DFT results

[HSEsol] MgP2 (Pna2_1): total (electronic + ionic) dielectric constant = 8.2
[r²SCAN0] Lu2Hf2O7 (lutetium hafnate) (C2/m): total (electronic + ionic) dielectric constant = 9.1
[r²SCAN] wolframite-type scandium tantalate (P2/c): total (electronic + ionic) dielectric constant = 22.4
[r²SCAN+U, with HSE06's ε∞] alpha-manganese molybdate: total (electronic + ionic) dielectric constant = 8.5; vs experiment: static permittivity = 8.5 (ceramic, microwave frequency)
[r²SCAN+rVV10] CuBC4N4 (copper(I) tetracyanoborate) (P-43m): total (electronic + ionic) dielectric constant = 3.3
[r²SCANh] chalcopyrite magnesium silicon arsenide: total (electronic + ionic) dielectric constant = 10.3
[r²SCANh] Pb2Ti3O8 (C2/m): total (electronic + ionic) dielectric constant = 53.0
[GGA-PBEsol] TiSn2O4 (P4_2/mbc): total (electronic + ionic) dielectric constant = 74.6
[HSE] monoclinic SrBiO3: total (electronic + ionic) dielectric constant = 32.6
[r²SCAN+rVV10] Cs2Th2S5 (Cmce): total (electronic + ionic) dielectric constant = 16.9
[r²SCAN+rVV10] AgGaTe2 (silver gallium telluride) (I-42d): total (electronic + ionic) dielectric constant = 12.0; vs experiment: static permittivity = 15 (chalcopyrite, in the basal plane)
[r²SCAN] Cu2ZnGeTeS3 (P1): total (electronic + ionic) dielectric constant = 12.2
[B3LYP] Cu2SiS3 (Cmc21): total (electronic + ionic) dielectric constant = 8.7
[GGA-PBEsol] sinoite (disilicon dinitride oxide): total (electronic + ionic) dielectric constant = 6.3; vs experiment: static permittivity = 6.17 (dielectric measurement at 1 MHz)
[r²SCANh] Ca6SnO8 (Fm-3m): total (electronic + ionic) dielectric constant = 10.6
[r²SCAN] Bi24Sb2O41 (P222): total (electronic + ionic) dielectric constant = 51.5
[HSE] alpha-gallium oxide (R-3c): total (electronic + ionic) dielectric constant = 14.2; vs experiment: Ga2O3 (alpha, corundum, R-3c): static permittivity = 12.14 (film, in the basal plane, 300 K, infrared ellipsometry with LST relation)
[r²SCANh] Sr22Nb10O47 (P1): total (electronic + ionic) dielectric constant = 14.9
[r²SCAN] SrZrO3 (Pnma): total (electronic + ionic) dielectric constant = 35.7; vs experiment: static permittivity = 30 (ceramic, at 7 GHz)
[r²SCANh] Sr2GaTaO6 (strontium gallium tantalate) (I4/m): total (electronic + ionic) dielectric constant = 25.7; vs experiment: Sr(Ga0.5Ta0.5)O3 (alloy, cubic perovskite, Pm-3m): static permittivity = 27 (ceramic, at 1 MHz)
[r²SCAN+U, with HSE06's ε∞] R-phase bismuth ferrite: total (electronic + ionic) dielectric constant = 42.4; vs experiment: static permittivity = 40 (300 K, at 9.4 GHz)
[r²SCAN+rVV10] ScSbTe3 (R3m): total (electronic + ionic) dielectric constant = 44.6
[r²SCAN+U, with HSE06's ε∞] RbNa2CrO4 (P2_1/m): total (electronic + ionic) dielectric constant = 8.2
[r²SCAN] Sr2Si5N8 (Pmn2_1): total (electronic + ionic) dielectric constant = 12.4